- Mg3HgZn3S7 [R3m, no. 160]: PET-OMat-S (machine-learned potential) C44 19.31 GPa, polycrystalline Poisson's ratio ν (Hill average) 0.327, polycrystalline P-wave velocity 4.916 km/s, S-wave velocity of the polycrystalline material 2.495 km/s, θD from the mean sound velocity 295.5 K
- KGa6 [Pm-3m, no. 221]: r2SCAN volume per atom 31 Å3/atom
- C12H11Cl3CoN6 [P-1, no. 2], under an applied pressure of 2 GPa: r²SCAN+D3(BJ) distance from chlorine to the furthest atom in its first coordination sphere 2.483 Å, (V − V0)/V0 -10.39 %
- AlGaTe2 [P4/nmm, no. 129], -1.5% biaxial strain parallel to (001), zero out-of-plane strain: r2SCAN (remark: doubtful: the k-mesh, or the interpolation on it, may be too coarse) density of states N(E) averaged over approximately EF ± 0.2 eV 0.412 states/eV per atom
- ZrCo3B2 [P6/mmm, no. 191]: PBEsol volume per atom 10 Å3/atom [experimental value: volume = 10.39 Å³/atom (diffraction)]
- C7H8S [P2_1, no. 4], under an applied pressure of 6 GPa: rMS-RPBEl (remark: doubtful) average electron effective mass 1.73 m_e
- MgCdSe2 [P3m1, no. 156]: LDA volume per atom 26 Å3/atom
- YSc3In2N6 [Amm2], -3.6% biaxial strain in the (001) plane: AM05 mh* (harmonic average over directions) 0.517 m_e
- NbW3Se5Te3 [P3m1]: r²SCAN+rVV10 density of states N(E) averaged over approximately EF ± 0.4 eV 0.243 states/eV per atom
- Mn2Ag2AsS6 [C2/m, no. 12], moments aligned ferromagnetically: LDA magnetic moment 0.4 μB per atom
- CF4 [Cmc21], at 1 GPa: HSE06+D3 volume per atom 12 Å3/atom [experimental value: CF4 (C2/c) at ambient pressure: volume = 13.28 Å³/atom (diffraction)]
- Y4CoCuS2 [Amm2]: HSE06 density of states N(E) averaged over approximately EF ± 0.2 eV 0.400 states/eV per atom
- ScTaN2O [Fmmm, no. 69]: MACE-MPA-0 (machine-learned potential) wavenumber of the lowest-lying optical phonon at the Brillouin zone centre (negative if imaginary) -269.2 cm⁻¹
- Rb2SBr4 [I4/mmm, no. 139], +4.5% shear deformation between [100] and [001]: LDA average electron effective mass 0.70 m_e
- MgCa [Pm-3m, no. 221]: HSE12+SOC bulk modulus B0 26 GPa
- Cs2K2Mg4Sb3As [I4mm]: r2SCAN calculated energy band gap 1.5 eV